DFT results

Within HSE06@PBE, hexagonal GeSb$_{4}$Te$_{7}$ (-2.4% (0001) biaxial strain, out-of-plane dimension fixed) (remark: doubtful: the step to a band edge, which was taken from another method's bands, may not hold here) is found to have a calculated min. direct gap of 0.265 eV.
the titanium tin sulfide TiSn$_{3}$S$_{8}$ in R$\bar{3}$m was studied in HSEsol, where its calculated min. direct gap equals 1.326 eV.
Within PBE0@PBE, CdBaAsF in P4/nmm (uniaxial strain ε = +2% along [001]) is found to have a calculated min. direct gap of 2.450 eV.
ordered Sc$_{0.5}$Ga$_{0.5}$N in R$\bar{3}$m (under biaxial strain of +0.5% in the (10$\bar{1}$0) plane) was studied in optB88-vdW, where its calculated min. direct gap equals 2.599 eV.
Within r2SCAN meta-GGA, CdMgHF$_{3}$ in Cmcm (at a pressure of 12 GPa) is found to have a calculated min. direct gap of 5.922 eV.
Within GW (G₀W₀@PBE), the aluminum nitride AlN in Fm$\bar{3}$m is found to have a calculated min. direct gap of 7.108 eV. Experiment gives AlN (F-43m) a smallest direct gap of 5.93 eV (film, spectroscopic ellipsometry).
the cadmium tin oxide CdSnO$_{2}$ in P4mm (at a pressure of 0.5 GPa) was studied in HSE06@PBE, where its calculated min. direct gap equals 1.496 eV.
Within HSE06@PBE, LiCl in P63mc (at 1 GPa) is found to have a calculated min. direct gap of 7.309 eV. Measurements on LiCl (Fm-3m) at ambient pressure find a band gap of 9.4 eV.
Within DFT-LDA, ordered Rb$_{3}$In$_{0.5}$Al$_{0.5}$O$_{3}$ in Cm is found to have a calculated min. direct gap of 1.736 eV.
Within r2SCAN meta-GGA, the rubidium tantalum oxide Rb$_{3}$TaO$_{8}$ in I$\bar{4}$2m (at the lattice parameters of Cs$_{3}$TaO$_{8}$) is found to have a calculated min. direct gap of 3.844 eV.
A two-dimensional structure of ordered W$_{0.5}$Mo$_{0.5}$Se$_{2}$ (uniaxial Δa/a$_{0}$ = +0.8%, with a the shortest lattice vector) was studied in DFT (PBEsol), where its calculated min. direct gap equals 1.538 eV.
Within r2SCANh, the molybdenum oxide MoO$_{3}$ in Ama2 is found to have a calculated min. direct gap of 4.207 eV. When MoO3 (orthorhombic alpha-MoO3, Pnma) is measured, the smallest direct gap is 3.2 eV (nanostructure, diffuse reflectance spectroscopy).
ordered CdGe$_{0.5}$Si$_{0.5}$O$_{3}$ in R3 was studied in r2SCAN meta-GGA, where its calculated min. direct gap equals 2.471 eV.
Ba2ZnMoO6 in Fm-3m was studied in SCAN, where its calculated min. direct gap equals 2.623 eV.
Within HSE06 hybrid DFT, rock-salt BaO in Fm$\bar{3}$m is found to have a calculated min. direct gap of 3.346 eV. Experimentally, BaO (Fm-3m) has a smallest direct gap of 3.98 eV (NaCl type, single crystal, 2 K, direct gap at X point).
Within DFT (PBEsol), a sheet of Sc2SeTe2 (remark: doubtful: the gap is so narrow that the bands may be crossed or inverted) is found to have a calculated min. direct gap of 0.857 eV.